CrAsO4 [Cmmm, No. 65] was studied in r2SCAN+U, where its G-modulus equals 138 GPa and its modulus of elasticity equals 347 GPa.
Within DFT-r2SCAN, WCl4 [Cmmm, No. 65] is found to have a V/N of 25.5 Å^3/atom.
Within r2SCAN+rVV10, ReRbN3Cl5 [Immm, No. 71] is found to have a density ρ of 3.14 g/cm3 and a decomposition energy ΔE_d (compound minus competing phases) of 31 meV atom⁻¹.
HgCd3Te4 [P-43m] was studied in r2SCAN+rVV10, where its ΔE_f equals -0.42 eV/atom.
CuLi3S2 [Ibam, No. 72] was studied in an optimally tuned hybrid (PBE-based, with a spin-orbit correction), where its theoretical lowest direct band gap minus fundamental band gap from the optimally tuned hybrid equals 0.03 eV.
Within DFT-PBE, FeTl2F5 [Cmc2_1, No. 36] is found to have a V/N of 20.5 Å^3/atom.
PdRb2H4 [P4_2/mnm, No. 136] was studied in DFT-r2SCAN, where its V/N equals 21.1 Å^3/atom. Experiment gives it a volume of 20.60 Å³/atom (diffraction).
double perovskite TaInSr2O6 was studied in DFT-HSE06, where its theoretical band gap equals 2.24 eV. In the lab, it shows a band gap of 3.84 eV (powder, diffuse reflectance).
PbHgF4 [Fddd] was studied in optB86b-vdW, where its decomposition energy ΔE_d (compound minus competing phases) equals 5 meV atom⁻¹.
Al3Rh4Fe [Im-3m, No. 229] was studied in DFT-PBE, where its density ρ equals 8.43 g/cm3, its decomposition energy ΔE_d (compound minus competing phases) equals -17 meV atom⁻¹, its cohesive energy of the solid equals 5.61 eV/atom and its density of states at the Fermi level equals 0.40 per eV per atom.
Within r2SCANh, Na4SiS4 [P-42_1c, No. 114] is found to have a theoretical direct gap E_g^dir of 4.05 eV, a density ρ of 2.08 g/cm3 and a decomposition energy ΔE_d (compound minus competing phases) of 9 meV atom⁻¹.
Within r2SCAN+U, Ni2FeSbO6 [R-3] is found to have a largest atomic magnetic moment of 3.92 μ_B, a magnetization of 0.00 T and a min(E_non-FM) − E_FM of -63 meV per magnetic atom.
Fe3GeO6 [Cc, No. 9] was studied in DFT-HSE06, where its Heyd–Scuseria–Ernzerhof (HSE06) energy gap E_g equals 1.10 eV.
CrBO3 [Pnma, No. 62] was studied in r2SCAN+U, where its net spin moment equals 0.00 μ_B/atom.
Nb2RuCsS3 [Pm, No. 6] was studied in r2SCAN+rVV10, where its G-modulus equals 18 GPa and its modulus of elasticity equals 47 GPa.
Ba2PCl [R-3m, No. 166] was studied in r2SCAN+rVV10, where its density ρ equals 4.07 g/cm3 and its cohesive energy of the solid equals 4.32 eV/atom. Experimentally, it has a density of 4.01 g/cm³ (anti-α-NaFeO2 type).
Be2NiCo2 [I4/mmm, No. 139] was studied in DFT-r2SCAN, where its ΔE_f equals -0.25 eV/atom.
Within DFT-HSE06, Hg4Au3Ag5P8 [P2/m, No. 10] is found to have a theoretical direct gap E_g^dir of 0.33 eV.
Cs2HgF4 [I4/mmm] was studied in DFT-HSE06, where its theoretical band gap equals 3.78 eV.
Within DFT-r2SCAN, Ti2CsCl7 [P2_1/m, No. 11] is found to have a largest atomic magnetic moment of 0.75 μ_B and a magnetization of 0.00 T.
PbPt8 [I4/mmm, No. 139] was studied in DFT-r2SCAN, where its G-modulus equals 43 GPa and its modulus of elasticity equals 122 GPa.
Within DFT-r2SCAN, Cu3Rh2Sr [P6/mmm, No. 191] is found to have a density ρ of 8.28 g/cm3, a decomposition energy ΔE_d (compound minus competing phases) of 82 meV atom⁻¹, a cohesive energy of the solid of 4.12 eV/atom and a density of states at the Fermi level of 0.65 per eV per atom.
ScCuRaSe3 [Cmcm, No. 63] was studied in DD-r2SCANH with spin-orbit coupling, where its theoretical band gap equals 1.64 eV.
InOCl [Pmmn] was studied in vdW-DF3-opt2, where its ΔE_f equals -1.54 eV/atom.
ZnCP2 [I-42d, No. 122] was studied in DFT-HSE06, where its theoretical band gap equals 1.53 eV.
InAgTe2 [P-4m2, No. 115] was studied in r2SCAN+rVV10, where its net spin moment equals 0.00 μ_B/atom.
Within r2SCAN+U+rVV10, MnNiRb2Br6 [I4/m, No. 87] is found to have a V/N of 28.3 Å^3/atom.
Within the Hubbard-I limit (on PBEsol, with multiplets scaled to measurement), TaEuBa2O6 [I4/m, No. 87] is found to have a Δ_CT (occupied bands → 4f states) of 3.32 eV and a rare-earth valence (Hubbard-I) of 3.
Within PBE+U, Li2Fe2P3O11 [Cm, No. 8] is found to have a V/N of 11.4 Å^3/atom.
Ta4B3C2 [Cmcm, No. 63] was studied in DFT-PBE, where its G-modulus equals 209.9 GPa and its modulus of elasticity equals 513 GPa.
PdLi2TeO6 [R3, No. 146] was studied in DFT-r2SCAN, where its density ρ equals 5.28 g/cm3, its decomposition energy ΔE_d (compound minus competing phases) equals -31 meV atom⁻¹ and its cohesive energy of the solid equals 4.00 eV/atom.
Within r2SCAN+rVV10, Mn2Rb3P2Cl [I4mm, No. 107] is found to have a largest atomic magnetic moment of 3.94 μ_B, a magnetization of 0.00 T and a min(E_non-FM) − E_FM of -405 meV per magnetic atom.